{"compound": "tetragonal NV₂", "space_group": "No. 141", "method": "DFT-PBEsol", "calculated density [g cm⁻³]": 6.155, "average nearest-neighbour interatomic distance [Å]": 1.929, "unit cell dimension a [Å]": 3.967, "lattice constant c [Å]": 7.948, "mean bond length between the V site and its 3 nearest neighbours [Å]": 1.966, "expt.": "NV2 (P-31m): density = 5.99 g/cm³"}
{"compound": "tetragonal Ag₂BaNbSb₄", "space_group": "No. 99", "method": "DFT (LDA)", "calculated density [g cm⁻³]": 8.015, "average nearest-neighbour interatomic distance [Å]": 2.903, "unit cell dimension a [Å]": 4.257, "lattice constant c [Å]": 10.66, "mean bond length between the Nb site and its 12 nearest neighbours [Å]": 3.119}
{"compound": "hexagonal-diamond Ge", "space_group": "P63/mmc", "method": "DFT-PBEsol", "calculated density [g cm⁻³]": 5.291, "average nearest-neighbour interatomic distance [Å]": 2.452, "unit cell dimension a [Å]": 3.999, "lattice constant c [Å]": 6.584, "mean bond length between the Ge site and its 4 nearest neighbours [Å]": 2.455, "expt.": "Ge (Fd-3m): density = 5.33 g/cm³ (300 K, intrinsic); Ge (P63/mmc): a = 3.986, c = 6.577 Å (nanostructure, synchrotron X-ray diffraction)"}
{"compound": "trigonal Al₈N₅P₃", "space_group": "No. 156", "method": "DFT-r2SCAN", "calculated density [g cm⁻³]": 2.884, "average nearest-neighbour interatomic distance [Å]": 1.999, "unit cell dimension a [Å]": 3.375, "lattice constant c [Å]": 22.11, "mean first-shell distance at the Al site [Å]": 2.056}
{"compound": "hexagonal MoSeTe", "space_group": "No. 187", "method": "rev-vdW-DF2", "calculated density [g cm⁻³]": 7.346, "average nearest-neighbour interatomic distance [Å]": 2.639, "unit cell dimension a [Å]": 3.416, "lattice constant c [Å]": 13.54, "mean bond length between the Mo site and its 6 nearest neighbours [Å]": 2.639}
{"compound": "orthorhombic HfMoSi₄", "space_group": "No. 67", "method": "DFT-r2SCAN", "calculated density [g cm⁻³]": 7.284, "average nearest-neighbour interatomic distance [Å]": 2.608, "unit cell dimension a [Å]": 4.622, "b [Å]": 8.148, "lattice constant c [Å]": 9.364, "mean bond length between the Hf site and its 10 nearest neighbours [Å]": 2.745}
{"compound": "Cd2ZrSnO6", "space_group": "P4/mmm", "method": "DFT-PBEsol", "calculated density [g cm⁻³]": 6.616, "average nearest-neighbour interatomic distance [Å]": 2.176, "unit cell dimension a [Å]": 4.068, "lattice constant c [Å]": 8.051, "mean bond length between the Sn site and its 6 nearest neighbours [Å]": 2.017}
{"compound": "cubic LiMn₂S₄", "space_group": "No. 227", "system": "uniaxial [110] strain of -2.25%", "method": "DFT-PBE", "calculated density [g cm⁻³]": 3.434, "average nearest-neighbour interatomic distance [Å]": 2.335, "shortest S nearest-neighbour distance [Å]": 2.331, "distance from sulfur to the furthest atom in its first coordination sphere [Å]": 2.351, "average Poisson strain [%]": 0.688}
{"compound": "hexagonal B₇InN₈", "space_group": "No. 187", "method": "r2SCAN+D3(BJ)", "calculated density [g cm⁻³]": 2.941, "average nearest-neighbour interatomic distance [Å]": 1.584, "unit cell dimension a [Å]": 2.744, "lattice constant c [Å]": 26.20, "mean bond length between the In site and its 3 nearest neighbours [Å]": 1.584}
{"compound": "monoclinic B₂NSb", "space_group": "No. 8", "method": "DFT-PBE", "calculated density [g cm⁻³]": 5.102, "average nearest-neighbour interatomic distance [Å]": 1.701, "unit cell dimension a [Å]": 6.875, "b [Å]": 2.732, "lattice constant c [Å]": 5.455, "β (conventional cell) [°]": 90.93}
{"compound": "MnZnO2", "space_group": "P3m1", "system": "spins alternating (10-11) planes", "method": "DFT-PBEsol", "calculated density [g cm⁻³]": 5.210, "average nearest-neighbour interatomic distance [Å]": 1.974}
{"compound": "trigonal CdTe₆Zn₅", "space_group": "No. 156", "method": "DFT (LDA)", "calculated density [g cm⁻³]": 5.979, "average nearest-neighbour interatomic distance [Å]": 2.611, "unit cell dimension a [Å]": 4.270, "lattice constant c [Å]": 21.19, "mean bond length between the Te site and its 4 nearest neighbours [Å]": 2.628}
{"compound": "cubic InIrMnNi", "space_group": "No. 216", "method": "DFT-PBEsol", "calculated density [g cm⁻³]": 12.16, "average nearest-neighbour interatomic distance [Å]": 2.652, "unit cell dimension a [Å]": 6.125, "mean bond length between the Ir site and its 8 nearest neighbours [Å]": 2.652}
{"compound": "cubic O₄SiTi", "space_group": "No. 216", "system": "+0.75% biaxial strain parallel to (001)", "method": "DFT-PBE", "calculated density [g cm⁻³]": 1.843, "average nearest-neighbour interatomic distance [Å]": 1.664, "shortest Ti nearest-neighbour distance [Å]": 1.812, "distance from titanium to the furthest atom in its first coordination sphere [Å]": 1.812, "lattice strain perpendicular to the (001) planes [%]": -1.125}
{"compound": "cubic Mo", "space_group": "No. 229", "method": "DFT-PBE", "calculated density [g cm⁻³]": 10.07, "average nearest-neighbour interatomic distance [Å]": 2.739, "unit cell dimension a [Å]": 3.163, "mean bond length between the Mo site and its 8 nearest neighbours [Å]": 2.739, "expt.": "density = 10.2 g/cm³ (bcc, 298 K), a = 3.147 Å (powder, 298 K, X-ray diffraction)"}
{"compound": "rhombohedral HfO₃Sr", "space_group": "No. 160", "method": "DFT-PBEsol", "calculated density [g cm⁻³]": 7.585, "average nearest-neighbour interatomic distance [Å]": 2.183, "unit cell dimension a [Å]": 5.790, "lattice constant c [Å]": 7.106, "smallest separation between any hafnium atom and another atom [Å]": 2.035, "expt.": "HfO3Sr (orthorhombic perovskite, Pnma): density = 7.6 g/cm³"}